DFT results

Within PBE, orthorhombic MoFeAs₂ (space group #31) (-4.5% biaxial strain in the (100) plane) is found to have a near-Fermi-level density of states (DOS, window half-width ≈ 0.2 eV) of 0.616 states/eV per atom, a spin polarization near the Fermi level of -57.14 %, a maximum local spin moment of 1.777 μB, a strain energy per atom of 49.83 meV atom⁻¹ and a half-trace of the in-plane stress tensor (compression negative) of -9.687 GPa.

Within GFN1-xTB (tight binding), 3C-germanium carbide is found to have a volume per atom of 12.4 Å³/atom.

Within BLYP, a sheet of WAsBr (+2% biaxial strain in its plane) (remark: without LO-TO splitting) is found to have an ω_max(Γ) of 236 cm^-1.

A sheet of PbSe was studied in PBE, where its CBM depth below vacuum equals 3.21 eV.

BaZn2Si2 (space group Imm2) was studied in PBEsol, where its enthalpy of formation equals -0.29 eV atom⁻¹.

T′-La2CuO4 (space group I4/mmm) (+1.5% uniaxial strain along [100]) was studied in PBE (remark: doubtful), where its near-Fermi-level density of states (DOS, window half-width ≈ 0.2 eV) equals 0.124 states/eV per atom.

rhombohedral Ba₂F₃Cl (space group #160) was studied in PBEsol, where its volume per atom equals 23.5 Å³/atom.

tetragonal Al₄CuNi (space group #123) was studied in SevenNet-l3i5 (machine-learned potential), where its volume per atom equals 15.9 Å³/atom.

Within HSE06, a two-dimensional structure of Mo₃TiSe₄Te₄ is found to have a theoretical E_gap of 0.00 eV.

Within WC, rhombohedral RuBiO₃ (space group #161) is found to have a near-Fermi-level density of states (DOS, window half-width ≈ 0.2 eV) of 0.638 states/eV per atom.

Within Stillinger-Weber (force field), Zn6SeS2Te3 (space group P31m) (-1.6% biaxial strain in the (0001) plane) is found to have a lowest zone-center optical phonon frequency (negative if imaginary) of 80.70 cm^-1.

Within LDA, zinc-blende ZnS (space group F-43m) is found to have a bulk modulus B of 87 GPa. In the lab, it shows a bulk modulus of 77.1 GPa (sphalerite, 298 K, adiabatic).

cubic Ti₂PbSrO₆ (space group #225) was studied in r2SCAN (remark: doubtful: it includes the strain energy of another functional's geometry), where its enthalpy of formation equals -3.03 eV atom⁻¹.

YNbO4 (space group P-421m) was studied in PBEsol, where its enthalpy of formation equals -3.19 eV atom⁻¹.

trigonal AlGa₄InSb₆ (space group #156) was studied in r2SCAN, where its enthalpy of formation equals -0.21 eV atom⁻¹.

Within AM05, W3MoO12 (space group P4) (-2.4% biaxial strain in the (100) plane) (remark: doubtful) is found to have a reciprocal of the direction-averaged inverse hole effective mass of 1.716 m_0.

LuTaO4 (space group Pmn21) (on the lattice of ScTaO4) was studied in LDA (remark: doubtful), where its reciprocal of the direction-averaged inverse hole effective mass equals 4.133 m_0.

Within PBEsol, cubic CoS₂ (cobalt disulfide) (space group #205) (at 3 GPa) is found to have a near-Fermi-level density of states (DOS, window half-width ≈ 0.4 eV) of 0.693 states/eV per atom, a spin polarization near the Fermi level of 6.14 % and a maximum local spin moment of 0.358 μB. As measured, CoS2 (Pa-3) at ambient pressure has an ordered moment of 0.85 μB (for Co, neutron diffraction).

Within PBE, trigonal InSc₂La₃N₆ (space group #156) is found to have a volume per atom of 15.2 Å³/atom.

tetragonal Ru₂MnO₄ (space group #141) was studied in PBE+U, where its a-axis length equals 6.482 angstrom and its c-axis length equals 7.465 angstrom.

Within HSE06, a sheet of ZrSSe (+1% biaxial strain in its plane) is found to have a theoretical E_gap of 1.48 eV.

Within r2SCAN, rhombohedral ZrTiO₄ (space group #166) is found to have an enthalpy of formation of -3.40 eV atom⁻¹. Experiment gives ZrTiO4 (alloy, Pbcn) a formation enthalpy of -3.497 eV/atom (298 K, oxide-melt solution calorimetry).

Within PBE+U, wolframite-type manganese tungstate (spins alternating (001) planes) is found to have a maximum local spin moment of 4.626 μB and an energy difference ΔE with respect to the ferromagnetically initialised state of -8.76 meV per Mn atom. Experiment gives MnWO4 (wolframite, monoclinic P2/c) an ordered moment of 4.5 μB (for Mn, 9 K, neutron diffraction).

Within PET-MAD-S 1.6 (machine-learned potential), hexagonal PtRu₉ (space group #187) (remark: without LO-TO splitting) is found to have an ω_max(Γ) of 250 cm^-1.

Within PBEsol, orthorhombic GaAlB₂N₄ (space group #38) (-1% uniaxial strain along [001]) is found to have an a-axis length of 2.814 angstrom, a lattice parameter b of 5.621 angstrom, a c-axis length of 8.269 angstrom, a mass per unit volume of 4.427 g cm⁻³, a mean nearest-neighbour distance of 1.691 angstrom and a shortest Al–neighbor distance in the first coordination shell of 1.846 angstrom.

Within PBEsol, orthorhombic Sn₂CGe (space group #25) (remark: doubtful: it relaxed to a cell whose proportions differ from the given one's by over 8%) is found to have a volume per atom of 21.0 Å³/atom.

cubic TiNb₃O₈ (space group #215) was studied in PBEsol (remark: without LO-TO splitting), where its ω_max(Γ) equals 712 cm^-1.

Within MACE-MPA-0 (machine-learned potential), rhombohedral IrCo₃Si₄ (space group #146) (remark: without LO-TO splitting) is found to have an ω_max(Γ) of 414 cm^-1.

Within MACE-MPA-0 (machine-learned potential), rhombohedral Bi₂Ni₂TiSr (space group #160) (+1.6% biaxial strain in the (0001) plane) is found to have a strain energy per atom of 4.258 meV atom⁻¹ and a half-trace of the in-plane stress tensor (compression negative) of 1.802 GPa.

Within PBEsol, trigonal Hg₃SeTe₂ (space group #164) is found to have a mass per unit volume of 10.10 g cm⁻³, a mean nearest-neighbour distance of 2.925 angstrom, an a-axis length of 4.169 angstrom, a c-axis length of 10.23 angstrom and a ⟨dNN⟩ (Hg site, 6-fold coordination) of 2.951 angstrom.

monoclinic ZrHf₂S₂Se₄ (space group #8) (at 8 GPa) was studied in r2SCAN+D3(BJ), where its a-axis length equals 12.85 angstrom, its lattice parameter b equals 3.603 angstrom, its c-axis length equals 8.378 angstrom, its mass per unit volume equals 7.278 g cm⁻³, its mean nearest-neighbour distance equals 2.550 angstrom and its shortest Zr–neighbor distance in the first coordination shell equals 2.514 angstrom.

hexagonal Pt₂Si (diplatinum silicide) (space group #194) was studied in PBEsol, where its near-Fermi-level density of states (DOS, window half-width ≈ 0.2 eV) equals 0.421 states/eV per atom.